Calculated properties

Within vdW-DF-cx, SnGeS<sub>4</sub> in P-3m1, No. 164 is found to have a volume of 21.0 Å³/atom.

NbMoS<sub>3</sub>Se in P3m1, No. 156 (pressure: 2 GPa) was studied in r²SCAN+D3(BJ), where its relative volume variation equals -3.766 %.

Within MS2, Cs2AlGaS4 in C2 (-2.4% biaxial strain in the (001) plane) is found to have a m<sub>e</sub>* of 0.45 m_0.

A freestanding sheet of Sb<sub>2</sub>SeTe<sub>2</sub> (biaxially strained in plane by +1.5%) was studied in PBE+D3(BJ), where its computed band gap equals 0.72 eV.

stishovite (SiO<sub>2</sub>) was studied in PBEsol+D3(BJ) (remark: doubtful: it includes the strain energy of another functional's geometry), where its E − E(P1) equals -90.35 meV/atom.

Within PET-OMAD-S+D3(BJ) (machine-learned potential), InGa7Se4S4 in Cm (-2% uniaxial strain along [010]) is found to have an E(ε) − E(0) of 2.630 meV/atom and a tension-positive uniaxial stress of -1.961 GPa.

Within rigid-ion Morse (force field), cubic perovskite BaTiO<sub>3</sub> (under uniaxial strain of +2% in the [111] direction) is found to have a volume of 13.0 Å³/atom. Experimentally, unstrained BaTiO3 (Pm-3m) has a volume of 12.89 Å³/atom (diffraction).

tetragonal WO<sub>3</sub> in P4/ncc, No. 130 was studied in DFT (PBE), where its computed band gap equals 0.88 eV. Experimentally, WO3 (P21/c) has a band gap of 2.8 eV (n-type).

Within rSCAN, 3C-SiC in F-43m, No. 216 is found to have a volume of 10.3 Å³/atom. In experiments on it, the volume is 10.35 Å³/atom (diffraction).

Within PBE+D3(BJ), CdSn<sub>2</sub>Zn<sub>3</sub>O<sub>6</sub> in Pmm2, No. 25 is found to have a maximum distance from Zn to its first-shell neighbors of 2.126 Å.

Within DFT (PBEsol), Li<sub>7</sub>VO<sub>6</sub> in R3, No. 146 is found to have a ΔE<sub>f</sub> of -2.09 eV atom⁻¹.

Within mBJ, Sr<sub>3</sub>MgPtO<sub>6</sub> in R-3c, No. 167 (under uniaxial strain of +1.6% in the [1-100] direction) (remark: doubtful: the differences between the cells may be largely numerical noise or rounding) is found to have a harmonic mean of the directional hole effective masses of 2.342 m_0.